formula & space group & functional & computed band gap [eV] & lab value \\
\hline
Cd2(OH)F3·H2O & P1 & r2SCAN+rVV10 & 3.08 & - \\
Ti2TaO2N3 & Cmcm & DD-r2SCANH with spin-orbit coupling & 2.21 & - \\
HgCd$_3$Te$_4$ & I$\bar{4}$2m & HSE & 1.15 & Cd0.75Hg0.25Te (alloy, F-43m): optical gap 1.15 eV (film, electrodeposited as x = 0.72, annealed at 300 C with Hg loss, optical absorption) \\
Li$_2$Sr$_3$B$_{26}$ & Cmmm & r²SCAN & 0.42 & - \\
RaPb2TeSe2 & P-3m1 & DD-r2SCANH with spin-orbit coupling & 1.21 & - \\
CsNb$_3$O$_8$ & C2/m & HSE & 4.03 & - \\
Ag8In8AsTe7S7At & P1 & HSEsol & 0.99 & - \\
Ti$_{15}$TeO$_{32}$ & Cm & r2SCANh & 2.11 & - \\
Lu$_2$Hf$_2$O$_7$ & C2/m & DD-r2SCANH with spin-orbit coupling & 7.06 & - \\
MgF$_2$ & Pnma & HSE & 9.23 & MgF2 (P42/mnm): band gap 12.4 eV (reflectance) \\
MoHg$_7$P$_{13}$ & P$\bar{3}$ & r2SCAN+rVV10 & 0.41 & - \\
BaAlSiO4F & P21/c & HSE & 6.42 & - \\
La$_3$FeO$_6$ & Cmc2$_1$ & HSE & 4.32 & - \\
Al$_2$Mo$_3$O$_{12}$ & Pbcn & HSE & 5.43 & - \\
Sc$_3$CNCl$_2$ & R3m & HSE & 1.18 & - \\
Zn(OH)F & Pnma & HSE & 4.87 & Zn(OH)F (Pna21): optical gap 3.25 eV (298 K, indirect transition assumed, UV-Vis Tauc plot) \\